Simulation summary

* WSeTe (P63mc, No. 186), (0001)-plane biaxial strain: -1.5%: LDA V/N 21.3 A^3/atom
* Cu2InGaO4 (P2/m), -2% uniaxial strain along [100]: LDA V/N 11.8 A^3/atom
* LiScNbS4 (P2/m, No. 10): SevenNet-l3i5 (machine-learned potential) V/N 19.5 A^3/atom
* Cu3Au-type NbIr3: SevenNet-l3i5 (machine-learned potential) V/N 15.2 A^3/atom [observed: volume = 14.75 Å³/atom (diffraction)]
* Pb3Hg2ZnTe6 (P3m1, No. 156): r2SCAN V/N 39.4 A^3/atom
* VAl5 (R-3c, No. 167), (0001)-plane biaxial strain: +1%: PBE V/N 15.6 A^3/atom
* TiMoC2 (R-3m), -1.2% uniaxial strain along [0001]: r2SCAN V/N 10.1 A^3/atom
* ordered In0.5Al0.5N (P3m1, No. 156), 6 GPa: PBE V/N 12.8 A^3/atom